Simulation summary

tetragonal P in P4$_{2}$/mnm
functional: rev-vdW-DF2
remark: doubtful
atomic volume: 17.8 Å^3/atom
experiment: P (Cmce): volume = 19.03 Å³/atom (293 K, diffraction)

monoclinic ZrW$_{2}$VSi$_{4}$ in C2/m
functional: vdW-DF-cx
remark: doubtful: it includes the strain energy of another functional's geometry
formation energy from the elements: -0.12 eV/atom

triclinic C$_{4}$H$_{8}$N$_{2}$O$_{2}$Se in P$\bar{1}$, (010)-plane biaxial strain: -0.5%
functional: HSE06+D3
first-shell Se bond distance (max.): 1.931 Å
ε$_{zz}$ (z normal to the (010) plane): 0.787 %

orthorhombic ScZr$_{2}$In$_{3}$ in Cmmm
functional: r2SCAN-L
remark: doubtful: it includes the strain energy of another functional's geometry
formation energy from the elements: -0.38 eV/atom

Ru2CoNi4 in Imm2
functional: r2SCAN meta-GGA
net spin moment: 0.60 μ_B/atom

tetragonal VCoGe in I4mm
functional: r2SCAN meta-GGA
lowest zone-centre optic mode frequency (negative when imaginary): 176.6 cm-1

C7H9N in Fdd2
functional: HSE06+D3(BJ)
remark: doubtful
direction-averaged hole mass m$_{h}$ (harmonic mean): 7.205 m_0

Co3Pd2Ni3 in P3m1
functional: TM
remark: doubtful: it includes the strain energy of another functional's geometry
formation energy from the elements: 0.09 eV/atom

tetragonal Zn$_{2}$LaSi$_{2}$ in P4/mmm
functional: vdW-DF2
atomic volume: 20.4 Å^3/atom

TiSn$_{2}$Se$_{6}$, isolated sheet, isotropic in-plane strain of +2%
functional: r2SCAN meta-GGA
ΔE vs. the undeformed cell: 7.687 meV per atom
mean in-plane 2D stress (positive = tensile): 1.499 N/m

GeBiSbSe$_{4}$, isolated sheet
functional: PET-OMat-S (machine-learned potential)
formation energy from the elements: -0.27 eV/atom

monoclinic CsSbF$_{4}$ in C2
functional: SCAN+rVV10
remark: doubtful: it includes the strain energy of another functional's geometry
formation energy from the elements: -2.74 eV/atom